Simulation summary

formula & symmetry & theory & formation energy [eV atom⁻¹] & lab value \\
\hline
monoclinic Y2(CN2)3 & No. 12 & r²SCAN & -0.94 & - \\
orthorhombic TaMoS4 & No. 51 & r²SCAN & -1.08 & - \\
rhombohedral Y9Zr10N20 & No. 166 & r²SCAN & -1.92 & - \\
rhombohedral Y8HfN8F2 & No. 160 & r2SCAN+rVV10 & -2.34 & - \\
CaCu3O4 & Pm-3n & r²SCAN & -1.40 & - \\
MgHfSe3 & P6322 & r²SCAN & -1.38 & - \\
tetragonal Mn2FeOs2Ir & No. 123 & r²SCAN & -0.13 & - \\
monoclinic TiIrO4 & No. 7 & r²SCAN & -2.07 & - \\
monoclinic Cd2Al2Te5 & No. 5 & HSE06+D3 & -0.49 & - \\
monoclinic LaCuAl3 & No. 12 & r²SCAN & -0.48 & - \\
tetragonal LaRuSi & No. 129 & r²SCAN & -0.85 & - \\
rhombohedral RhAsSe & No. 146 & r2SCAN+rVV10 & -0.67 & - \\
tetragonal NaTa4Ni20Cu4Te4 & No. 139 & r2SCAN+rVV10 & -0.24 & - \\
rhombohedral Ta2Fe3AlSb & No. 160 & r²SCAN & -0.15 & - \\
Zr11PdAu3C10 & P-3 & r²SCAN & -0.86 & - \\
triclinic Pb2Sc4HfO12 & No. 1 & r²SCAN & -2.90 & - \\
Ca7Y8Mn8GeNb8O48 & P1 & r²SCAN & -3.05 & - \\
Ta3W8N18 & Amm2 & GGA-PBEsol & -0.71 & - \\
trigonal CoGe2As4 & No. 164 & r²SCAN & -0.03 & - \\
SrCuSbS3 & Pmn21 & r2SCAN+rVV10 & -1.06 & - \\
ZnCo2S4 & Fd-3m & HSEsol & -0.71 & - \\
hexagonal Ta2GeC & No. 194 & r²SCAN & -0.54 & - \\
triclinic Sc7HfW11SbO48 & No. 1 & r²SCAN & -2.73 & - \\
monoclinic Ir2GeSi & No. 4 & r²SCAN & -0.35 & - \\
orthorhombic BaV2O6 & No. 26 & r²SCAN & -2.81 & BaV2O6 (C222): formation enthalpy -2280 kJ/mol (298 K, thermochemical tables) \\
orthorhombic KTiRu2O6 & No. 63 & r²SCAN & -1.86 & - \\
triclinic CuSiO3 & No. 2 & r2SCAN+U+rVV10 & -2.14 & - \\
olivine-type Ca2SiS4 & - & r²SCAN & -1.77 & - \\
hexagonal Sc5Ru3 & No. 193 & r²SCAN & -0.45 & - \\
hexagonal Mg2Mo3O8 & No. 186 & HSE & -2.26 & - \\
tetragonal KNaMgGeO4 & No. 82 & HSE & -2.06 & - \\
trigonal ScZr3C2 & No. 164 & r²SCAN & -0.70 & - \\